Calculated properties

1. AlN₄Sc₂Y (No. 47): DFT-PBE computed bandgap 0.28 eV
2. AuBi₂PdSn₆(001) surface (No. 3), d_slab = 17.6 Å: DFT-r2SCAN (remark: doubtful: it includes the strain energy of another functional's geometry) surface formation energy 0.39 J/m²
3. MoSe₄Ta (No. 187), point defect Fe_Ta, site fraction 1/4: DFT (LDA) (remark: doubtful: it includes the strain energy of another functional's geometry) substitution energy 1.14 eV
4. α-cristobalite SiO2 (P41212), neutral Si vacancy, 24-atom cell: DFT-PBE net spin magnetisation per cell 3.999 Bohr magnetons, largest local magnetic moment (spin contribution) 0.768 Bohr magnetons
5. MoReSe₄ (No. 51), sheet, 2 layers thick: DFT (LDA) work function 4.48 eV
6. CdPbSSe (No. 160): MACE-MPA-0+D3(BJ) (machine-learned potential) cell volume per atom 24.1 Å^3/atom
7. MgZnO2 (P4/mmm), (110) surface, 6.4 Å film: DFT-PBE surface formation energy 0.72 J/m²
8. NiPtSi₂(010) surface (No. 31), d_slab = 16.2 Å: MACE-MPA-0 (machine-learned potential) surface formation energy 1.67 J/m²
9. AsGa₆N₅ (No. 157): PET-MAD-S 1.6 (machine-learned potential) Voigt–Reuss–Hill shear modulus 88.85 GPa, VRH Young's modulus 224.4 GPa, maximum zone-centre phonon frequency ω_max of the modelled cell 651.3 cm-1, energy of mixing ΔE_mix (reference states: GaN and GaAs, both in space group P63mc) 167.3 meV per atom, Poisson's ratio (Voigt–Reuss–Hill average) 0.263, theoretical Vickers hardness (Hv, empirical model) 13.42 GPa
10. Ag₄As₂Sr(101̄1) surface (No. 166), d_slab = 3.9 Å: DFT-PBE density of electronic states g(E) within roughly 0.2 eV on either side of the Fermi level 0.348 states/eV per atom
11. B20 nickel monosilicide (No. 198), point defect In_Si, 12.5% In doping: DFT-PBE a-axis length 4.595 Å, average distance from the dopant site to its 7 nearest neighbors 2.610 Å, relative variation of the volume per atom 5.124 %
12. HISe₂Y₂ (No. 25), point defect S_Se (10-fold site), site fraction 1/8: DFT (LDA) (remark: doubtful: it includes the strain energy of another functional's geometry) substitution energy -0.45 eV
13. Li2Cu2SeTe (P4mm), neutral Te-on-Se antisite, 24-atom cell, from the pure elements: PET-OMAD-S (machine-learned potential) formation energy E_f 0.42 eV
14. ordered MoS₀.₂₅Se₁.₇₅ (No. 156), neutral point defect V_Mo (site 4 of 4), relative to the pure elements, supercell of 36 atoms: rev-vdW-DF2 formation energy E_f 5.48 eV
15. AsGeSe (No. 52), sheet, 2 layers thick: PBE+D3(BJ) CBM effective mass 0.48 m_0
16. O₈TiV₃ (No. 65), point defect P_O (site 3 of 3), site fraction 1/16: DFT-PBEsol density of electronic states g(E) within roughly 0.4 eV on either side of the Fermi level 0.380 states/eV per atom, spin polarisation in the vicinity of the Fermi level 64.76 %, net spin magnetisation per cell 4.998 Bohr magnetons, largest local magnetic moment (spin contribution) 0.910 Bohr magnetons
17. Ta2Nb4C3 (C2/m), (110) surface, 5.9 Å film: DFT (LDA) work function 3.89 eV
18. NbMoSe2Te2 (P-6m2): r²SCAN+rVV10 a-axis length 3.511 Å, cell length c 13.36 Å
19. 4H-carborundum(101̄0) surface, H-terminated 8.0 Å slab: PBE0@PBE computed direct band gap 4.432 eV; vs experimental value: bulk SiC (cubic, F-43m): smallest direct gap 6.0 eV (300 K)
20. BiOBr, sheet: HSE06@PBE ionization energy 7.82 eV
21. cobalt metal(111) surface (No. 225), d_slab = 8.1 Å: WC density of electronic states g(E) within roughly 0.2 eV on either side of the Fermi level 0.801 states/eV per atom, spin polarisation in the vicinity of the Fermi level -61.51 %, largest local magnetic moment (spin contribution) 1.741 Bohr magnetons
22. Hf₂Se₆Zr (No. 12): DFT (LDA) (remark: doubtful: it includes the strain energy of another functional's geometry) formation energy -1.33 eV/atom
23. FeRuV₂(110) surface (No. 123), d_slab = 4.1 Å: SevenNet-l3i5 (machine-learned potential) surface formation energy 1.93 J/m²
24. Al₂CuNiPt (No. 156): DFT-PBE density of electronic states g(E) within roughly 0.2 eV on either side of the Fermi level 0.438 states/eV per atom
25. rock-salt zirconium(III) nitride(110) surface, d_slab = 4.8 Å: DFT-PBEsol work function 3.22 eV; vs experimental value: ZrN (Fm-3m): work function 3.9 eV
26. Al₂As₃Ga₃P₂ (No. 8): PET-OMAD-S (machine-learned potential) compression modulus 71 GPa
27. IrNi₄PdSi₈Zr₂ (No. 6): DFT-PBE (remark: doubtful: it includes the strain energy of another functional's geometry) energy of mixing ΔE_mix (reference states: ZrPdNi₂Si₄ and ZrIrNi₂Si₄, both in space group Pm) -10.35 meV per atom
28. C₂SnZr (No. 115): DFT-PBE cell volume per atom 16.7 Å^3/atom
29. AuGe₂SbTe₅ (No. 156), point defect As_Te (next to 6 Ge), site fraction 1/20: optB88-vdW (remark: doubtful: it includes the strain energy of another functional's geometry) substitution energy 0.43 eV
30. C₂SiTi (No. 8), point defect P_C (site 3 of 10), site fraction 1/20: DFT-PBE substitution energy 1.30 eV
31. hexagonal zinc telluride(112̄0) surface (No. 186), d_slab = 6.5 Å: WC computed direct band gap 2.127 eV; vs experimental value: ZnTe (P63mc): optical gap 3.13 eV (nanostructure, 1.5 nm, (11-20) face, UV-Vis absorption)
32. SeTeW (No. 62), sheet, 2 layers thick: PBE+D3(BJ) mean nearest-neighbour distance 2.597 Å, geometric thickness (center to center of the outermost atoms) 10.59 Å, average spacing between adjacent layers 6.790 Å